First-principles data

LuAu3Al7 (space group R-3c), Cd substituting for Au, 1 in 12; r²SCAN+D3(BJ)-ATM; electronic density of states near the Fermi level (within about 0.4 eV) 0.150 states/eV per atom
TaFe2 (space group No. 194), Nb_{Ta} center, substitution level 1/12; DFT (PBE); electronic density of states near the Fermi level (within about 0.4 eV) 1.296 states/eV per atom; spin polarization near the Fermi level -9.73 %; net magnetic moment of the simulation cell (spin only) 25.35 μ_B; largest single-site spin moment (m_max) 1.368 μ_B
sinoite (Si2N2O), (010) surface plane, 8.3 Å thick; DFT (PBE); ionization energy 6.5 eV
Sn2Si5Ge7 (space group No. 44), neutral H_{i} center, 28-atom cell, μi = μi(pure element); DFT (r2SCAN); formation enthalpy 1.4 eV
alpha-CdSO4(100) surface, 9.9 Å thick; PBE+D3(BJ); calculated band gap Eg 2.7 eV
GeSb2Te4 (space group No. 160), two-dimensional (2D) nanosheet, 1 monolayer; r²SCAN+rVV10 (remark: doubtful); EA 4.9 eV
monoclinic ZrO2(010) surface (space group No. 14), 10.5 Å thick; DFT-LDA; calculated band gap Eg 2.1 eV; vs expt.: bulk ZrO2 (P21/c): band gap = 5.5 eV
Bi2InSbTe6, two-dimensional (2D) nanosheet; PBE+D3 (remark: doubtful); ionization energy 5.3 eV
WMoS4 (space group Pmmn); DFT (r2SCAN) (remark: doubtful: it includes the strain energy of another functional's geometry); heat of formation -0.9 eV/atom
Ta2O5(010) surface (space group No. 65), 19.7 Å thick; DFT (PBEsol); ionization energy 5.7 eV
rock-salt PbSe (space group No. 225), neutral Se_{Pb} center, supercell size: 32 atoms, chemical potential limit: Pb-rich; DFT (PBEsol) (remark: doubtful); formation enthalpy 3.7 eV
3R-NbSe2; PET-MAD-S 1.6 (machine-learned potential) (remark: doubtful: it includes the strain energy of another functional's geometry); heat of formation -1.0 eV/atom
Pt2SSe3 (space group P2/m); MS2; electronic density of states near the Fermi level (within about 0.4 eV) 0.177 states/eV per atom
Ta2CS, (11-20) film, about 8 Å thick (on the ordered crystal's own axes), with Si for the outermost C; DFT (PBE); calculated band gap Eg 0.0 eV
In2Ga2As3Sb (space group P3m1), neutral Ga-on-As antisite (next to 4 In), 32-atom cell; DFT-LDA; calculated HOMO-LUMO gap 0.000 eV
ordered Sn1.5Si5.5C (space group No. 8); optB88-vdW (remark: doubtful: it includes the strain energy of another functional's geometry); heat of formation 0.4 eV/atom
ZrSiS(100) surface (space group No. 129), 16.0 Å thick; DFT (r2SCAN); surface energy γ 1.7 J/m²
ThCu2 (space group No. 191); DFT (r2SCAN); electronic density of states near the Fermi level (within about 0.4 eV) 0.668 states/eV per atom
ordered CdSe0.5S0.5 (space group No. 115), neutral V_{S} center, 32-atom cell, μi = μi(pure element); PET-MAD-S 1.6 (machine-learned potential); formation enthalpy 3.1 eV
orthorhombic PtSi; vdW-DF-cx (remark: doubtful: it includes the strain energy of another functional's geometry); heat of formation -0.6 eV/atom; vs expt.: formation enthalpy = -120 kJ/mol (298.15 K)
ordered InP0.5As0.5(11-20) surface (space group No. 160), 6.4 Å thick; DFT (PBE); ionization energy 5.1 eV
LiAg3 (space group No. 44); DFT (PBE); ρ 7.950 g/cc; ⟨dNN⟩ 2.872 Å; unit-cell edge length a 2.940 Å; lattice constant b 9.465 Å; c lattice constant 4.962 Å; average distance from Li to its 12 nearest neighbors 2.903 Å
Ga2AlAs2Sb(100) surface (space group No. 44), 8.4 Å thick; DFT (PBE); ⟨dNN⟩ 2.514 Å; film thickness (nucleus to nucleus) 6.910 Å; minimum interatomic distance 2.453 Å
Co2NiSi6 (space group I4/mmm), (100) surface, 7.6 Å film; DFT (PBEsol) (remark: doubtful: it includes the strain energy of another functional's geometry); surface energy γ 1.9 J/m²
ordered Sn0.5Ge0.25Si0.25 (space group No. 160), In_{Sn} center (next to 1 Si and 3 Sn), substitution level 1/14; DFT (PBE); unit-cell edge length a 4.278 Å; c lattice constant 21.93 Å; mean distance between the dopant and its 4 nearest neighbours 2.727 Å; ΔV_atom/V_atom -0.659 %
TaW2N3(10-10) surface (space group No. 190), 4.3 Å thick; DFT (PBEsol) (remark: doubtful: it includes the strain energy of another functional's geometry); surface energy γ 2.7 J/m²
HfTaSi(010) surface (space group No. 62), 7.2 Å thick; DFT (PBEsol); surface energy γ 2.8 J/m²
WSSe (space group Pm); PBE+D3(BJ); cell volume per atom 19 Å³/atom
MoN(101) surface (space group No. 139), 8.3 Å thick; DFT (PBE); electron work function 4.4 eV; vs expt.: MoN (phase not stated): work function = 5.33 eV (capacitor top electrode material)
InSn3 (space group No. 225); DFT-LDA (remark: doubtful); electronic density of states near the Fermi level (within about 0.4 eV) 0.573 states/eV per atom
HfZrTi2N4 (space group No. 119), neutral V_{N} center (next to 2 Hf, 3 Ti and 1 Zr), 32-atom supercell; DFT (PBE); average outward displacement of the defect's nearest neighbors 0.052 Å; greatest distance moved by any host atom 0.086 Å
ScInAl2O6 (space group No. 164), neutral V_{O} center (site 1 of 3), 30-atom cell, μi = μi(pure element); DFT (PBEsol); formation enthalpy 6.7 eV